Computed values

KCd4As3 [R-3m] was studied in r²SCAN, where its volume equals 26.4 Å³/atom. In the lab, KCd4As3 (R-3m) shows a volume of 25.91 Å³/atom (200 K, diffraction). Mg15ZnGe8Si8N32 [No. 1] was studied in r²SCANh, where its volume equals 11.0 Å³/atom. Cd2ZnSe3 [No. 44] was studied in r²SCAN, where its volume equals 26.6 Å³/atom. Ag8Cd15Al8TaO32 [No. 82] was studied in r²SCAN, where its volume equals 14.5 Å³/atom.